{"formula": "Na3B3Te2O12", "sg": "Ia-3d", "xc": "r2SCAN", "modulus of elasticity in shear [GPa]": 120, "elastic modulus (E) [GPa]": 295}
{"formula": "NaBC", "sg": "P-6m2", "xc": "r2SCAN", "calculated bandgap energy [eV]": 0.8}
{"formula": "SiBCP", "sg": "P3m1", "case": "H at an interstitial site", "xc": "r2SCAN+rVV10, against HSE06's band edges", "donor transition level below the conduction band minimum [eV]": 1.09, "acceptor level above the VBM [eV]": 0.37, "deepest defect transition level, from the nearer of the VBM and CBM [eV]": 0.37, "formation energy of interstitial H⁺ with the Fermi level at the valence band maximum [eV]": 2.22}
{"formula": "Ni6BP2", "sg": "P-62m", "case": "(10-10) surface", "xc": "r2SCAN", "remark": "on (10−10), next to Ni", "dissociative adsorption barrier of gas-phase H2O (r2SCAN) [eV]": 0.28, "r2SCAN E_act for H2O_ads dissociation [eV]": 0.83, "r2SCAN transition-state energy for H2O dissociation [eV]": 0.28, "EFS(H2O dissociation, adjacent fragments, r²SCAN) [eV]": -0.78}
{"formula": "CrRh2Se4", "sg": "C2/m", "xc": "r2SCAN", "net spin moment [Bohr magnetons per atom]": 0.0}
{"formula": "Al7Ga8Ag16PrSe32", "sg": "P-4", "xc": "HSEsol", "remark": "4f levels left out", "calculated bandgap energy [eV]": 1.8}
{"formula": "ZnMg15Ge16Sb31P", "sg": "P1", "xc": "HSEsol", "calculated bandgap energy [eV]": 0.9}
{"formula": "VO2F·H2O", "sg": "Pc", "xc": "r2SCAN+D4", "incompressibility [GPa]": 35}
{"formula": "CdMg4O5", "sg": "I4/m", "xc": "HSE06", "n-type Fermi surface complexity factor Nv*K* from HSE06": 1, "effective mass m* of electrons along the axis of smallest mass from the HSE06 hybrid functional [m_0]": 0.32, "me* (HSE06, heaviest direction) [m_0]": 0.34, "assured electron Fermi-surface complexity factor Nv*K* at the HSE06 level": 1, "assured conduction-band density of states effective mass at the HSE06 level [m_0]": 0.33}
{"formula": "ZnAgF4", "sg": "P21/c", "xc": "r2SCAN, with faces that a learned potential relaxed and DFT didn't", "formation energy of a 5 nm nanoparticle from MLIP-relaxed slabs (no DFT relaxation) [eV/atom]": -1.887}
{"formula": "Cd2Cu6Sc2Ba3O5", "sg": "Pmm2", "xc": "r2SCAN", "density [g/cm3]": 6.36, "ΔE vs. competing phases [meV/atom]": 77, "atomisation energy per atom [eV/atom]": 4.69, "D(EF) [per eV per atom]": 0.24}
{"formula": "Hg10GdLiSe4S8", "sg": "P1", "xc": "r2SCAN+rVV10", "modulus of elasticity in shear [GPa]": 11, "elastic modulus (E) [GPa]": 31}
{"formula": "Li2MgTi3O8", "sg": "P213", "xc": "r2SCAN", "net spin moment [Bohr magnetons per atom]": 0.0}
{"formula": "Zn3PtNiSi", "sg": "F-43m", "xc": "r2SCAN", "incompressibility [GPa]": 153}
{"formula": "SnMgN2", "sg": "R-3m", "xc": "HSE06", "calculated bandgap energy [eV]": 3.1, "measured": "SnMgN2 (alloy, Fm-3m): band gap = 2.3 eV"}
{"formula": "NaSbSe2", "sg": "R-3m", "xc": "DD-r2SCANH with spin-orbit coupling", "lowest direct band-to-band transition energy minus band gap in DD-r2SCANH [eV]": 0.18}